Calculated properties

* WMoO6 (P4mm), -1.2% biaxial strain in the (001) plane: PET-OMat-S (machine-learned potential) cell volume per atom 14.1 Å^3/atom
* A15 V3Sn: MACE-MPA-0 (machine-learned potential) cell volume per atom 15.3 Å^3/atom [lab value: volume = 15.35 Å³/atom (diffraction)]
* Mg2ZnO3 (C2/m, no. 12), biaxial ε∥ = -1%, (001) plane: SevenNet-0 (machine-learned potential) cell volume per atom 9.7 Å^3/atom
* Sr2ZrTiO6 (Amm2, no. 38): rigid-ion Morse (force field) (remark: doubtful) cell volume per atom 13.2 Å^3/atom
* Hf2NbN3 (P-3m1), +4.5% uniaxial strain along [0001]: PET-OMAD-S (machine-learned potential) cell volume per atom 11.2 Å^3/atom
* ordered Ga0.2Al0.8As (R3m, no. 160), +2.4% [0001] uniaxial strain: PET-OMat-S (machine-learned potential) cell volume per atom 24.0 Å^3/atom
* TaMoCo2 (Cmmm): PBEsol cell volume per atom 13.0 Å^3/atom
* Ga3P2As (Cc, no. 9): MACE-MPA-0+D3(BJ) (machine-learned potential) cell volume per atom 21.1 Å^3/atom